compound, symmetry, case, method, remark, result, experiment
Sc2Se2S, R-3m, -, r2SCAN+rVV10, -, K0 38 GPa, -
hexagonal B5 La3 Rh9 Si1, No. 189, -, DFT (r2SCAN), -, V/N 14.2 A^3/atom, -
WMoAl2B2, Amm2, -, DFT (r2SCAN), -, K0 235 GPa, -
monoclinic SOF2 (thionyl fluoride), No. 14, -, HSE06+D3, -, V/N 17.0 A^3/atom, -
rock-salt thulium monosulfide, -, -, r2SCAN+rVV10, 4f moments left out, magnetization M 0.00 μ_B/atom, -
orthorhombic Ag1 Al1 As2 Ba1, No. 66, -, hybrid DFT (HSE06), -, V/N 24.2 A^3/atom, -
cubic Li1 Sb1 Se2, No. 227, (210) facet, DFT (r2SCAN), -, E_surf 0.26 J m-2, -
tetragonal Ag2 Al1 B1 Se4, No. 82, -, DFT (r2SCAN), -, low-frequency dielectric constant 9.4, -
CsPbH3, R3m, -, HSE06 with spin-orbit coupling, -, HSE06+SOC band gap 1.92 eV; VBM spin splitting (HSE06) 273 meV; linear spin-splitting coefficient at the valence band maximum (HSE06) 1.78 eV Å; Rashba contribution to the spin texture at the valence band edge (HSE06) 100 %; fraction of the valence-band-edge spin texture along a single axis (HSE06) 50 %; overall uniaxial spin fraction at the valence band maximum in HSE06 50 %, -
InS, P63/mmc, -, r2SCAN+rVV10, -, V/N 26.3 A^3/atom, InS (Pnnm): volume 23.29 Å³/atom (diffraction)
HgCd2SeS2, P3m1, -, hybrid DFT (HSE06), -, calculated Eg^dir 0.92 eV, -
tetragonal MgSnN2 (magnesium tin nitride), No. 115, "wavelength: 470, thickness: 500, diameter: 20, bias: 1.2, gap: HSE06, bands: semilocal, hole mobility: 51", AMSET (on r2SCAN's bands), with an input set by hand, photodiode electron mobility μn 1345.4 cm² V⁻¹ s⁻¹, -
cubic Ba6 O8 Pb1, No. 225, -, hybrid DFT (HSE06), -, calculated Eg^dir 2.36 eV, -
cubic InI (indium(I) iodide), No. 225, -, hybrid DFT (HSE06), -, calculated band-gap energy 1.53 eV, -
orthorhombic Ge2 Si2 Ti1 W1, No. 22, -, DFT (r2SCAN), -, V/N 14.6 A^3/atom, -
hexagonal Au2 Ba1, No. 191, (20-21) facet, DFT (r2SCAN), -, E_surf 0.65 J m-2, -